Li2HgSiO4 (space group Pmn21) was studied in HSE, where its heat of formation equals -2.04 eV per atom.
ZnInAlO₄ (space group Cmcm, #63) was studied in HSE, where its heat of formation equals -2.09 eV per atom.
Nd2Pt2O7 (space group Fd-3m) was studied in r²SCAN, where its heat of formation equals -2.12 eV per atom.
CuGaSnS₄ (space group I4̄, #82) was studied in r2SCAN+rVV10, where its heat of formation equals -0.59 eV per atom.
Within r²SCAN, Pt₂TlSb₃ (space group Pm, #6) is found to have a heat of formation of -0.38 eV per atom.
Within r²SCAN, Ag₃SbS₄ (space group Pmn2₁, #31) is found to have a heat of formation of -0.18 eV per atom.
Within r²SCAN, Tm₅Cd₃ (space group P4/mmm, #123) is found to have a heat of formation of -0.27 eV per atom.
W₃B₂ (space group I4₁/amd, #141) was studied in r²SCAN, where its heat of formation equals -0.28 eV per atom.
Within r2SCANh, ordered Mg₀.₈Hg₀.₂S (space group R3m, #160) is found to have a heat of formation of -1.38 eV per atom.
Within r²SCAN, Cd2GeSiP4 (space group I-4) is found to have a heat of formation of -0.23 eV per atom.
Within r2SCAN+rVV10, Mn₂Pd₆Cu (space group P4₂/mnm, #136) is found to have a heat of formation of -0.34 eV per atom.
Within r2SCAN+rVV10, Ir₇Pt (space group R3̄m, #166) is found to have a heat of formation of 0.02 eV per atom.
Within r2SCAN+rVV10, BiSbTe₂S (space group R3m, #160) is found to have a heat of formation of -0.26 eV per atom.
Within r2SCAN+rVV10, AgIn3P2Te2 (space group P-4m2) is found to have a heat of formation of -0.31 eV per atom.
Th3P2N2 (space group R-3m) was studied in rev-vdW-DF2, where its heat of formation equals -1.71 eV per atom.
When LaZn (Pm-3m) is measured, the formation enthalpy is -59.99 kJ/mol (powder, 298 K, solution calorimetry in liquid tin). Within r²SCAN, CsCl-type LaZn (space group Pm-3m) is found to have a heat of formation of -0.33 eV per atom.